DSH run on MgCdSn4O6 (Pm, No. 6), +2% biaxial strain in the (001) plane finished: theoretical smallest direct gap = 1.925 eV
HSE06+D3 run on C6H3Cl3 (C2/c, No. 15), at 1 GPa finished: theoretical smallest direct gap = 4.605 eV, hole effective mass (harmonic mean over directions) = 1.729 m₀
LDA run on CdI2-type ytterbium diiodide (P-3m1, No. 164) finished: theoretical smallest direct gap = 0.837 eV
HSE06 run on Zn3Al3Si2TaO14 (P321, No. 150) finished: theoretical smallest direct gap = 5.353 eV
HSE06+D3(BJ) run on arsenious sulfide (Pnma, No. 62), on the lattice of Sb2S3 finished: theoretical smallest direct gap = 1.402 eV; vs lab value: unstrained As2S3 (phase not stated): smallest direct gap = 2.8 eV (single crystal, absorption)
HSE12s run on Pb5SnS6 (P2/m, No. 10) finished: theoretical smallest direct gap = 0.406 eV
r2SCAN run on PbCd3S3Se (R3m), at 2 GPa finished: theoretical smallest direct gap = 1.433 eV
HSE06 run on SnBi2PbO6 (R3, No. 146) finished: theoretical smallest direct gap = 3.013 eV
HISS run on N-Nb2O5 (C2/m), -1.5% biaxial strain in the (100) plane finished: theoretical smallest direct gap = 4.378 eV; vs lab value: unstrained Nb2O5 (orthorhombic, Pbam): band gap = 3.5 eV
SCAN run on CaSnN2 (P4/nmm, No. 129), on the lattice of CaZrN2 finished: theoretical smallest direct gap = 1.510 eV; vs lab value: unstrained CaSnN2 (R-3m): band gap = 2.3 eV (UV-vis diffuse reflectance)
HSE06 run on Ca3SiO (Pnma, No. 62), +1% biaxial strain in the (010) plane finished: theoretical smallest direct gap = 0.596 eV, E(ε) − E(0) = 1.741 meV/atom, half-trace of the in-plane stress tensor (compression negative) = 1.419 GPa; vs lab value: unstrained Ca3SiO (Pnma): band gap = 0.87 eV (powder, diffuse reflectance)
DD-r²SCANH run on C6H11NO5 (P1, No. 1) finished: theoretical smallest direct gap = 9.319 eV
r2SCAN run on Ba6SnO8 (Fm-3m, No. 225), +3% biaxial strain in the (001) plane, other dimensions held finished: theoretical smallest direct gap = 1.775 eV
SCAN0 run on Au2C2N2TeSe (P3m1, No. 156) finished: theoretical smallest direct gap = 0.796 eV
HSE06 run on CuAl5Se8 (F-43m), on the lattice of CuCr5Se8 finished: theoretical smallest direct gap = 1.918 eV
HSE06 run on PbSn2MgTe4 (Pmm2, No. 25) finished: theoretical smallest direct gap = 0.574 eV
M06-SX run on GaAlBP3 (Cm) finished: theoretical smallest direct gap = 1.962 eV
DD-r²SCANH run on Li3AuCl4 (R3m, No. 160) finished: theoretical smallest direct gap = 4.530 eV
B3LYP run on InAl3As3Bi (Amm2, No. 38) finished: theoretical smallest direct gap = 1.209 eV
QSGW run on COS (R3m) finished: theoretical smallest direct gap = 9.667 eV
HSE06 run on copper niobium sulfide (P-43m, No. 215), on the lattice of Cu3VS4 finished: theoretical smallest direct gap = 3.113 eV
PBEsol run on InAu3O6 (P-1, No. 2) (remark: doubtful: it relaxed to a cell whose proportions differ from the given one's by over 8%) finished: theoretical smallest direct gap = 1.390 eV
SG4 run on BaAg2SiS3Se (P1, No. 1) finished: theoretical smallest direct gap = 0.898 eV
HSE06 run on In5P3As2 (C2, No. 5) finished: theoretical smallest direct gap = 0.982 eV; vs lab value: In5P3As2 (alloy, F-43m): band gap = 0.93 eV (film, 4 K, photoluminescence)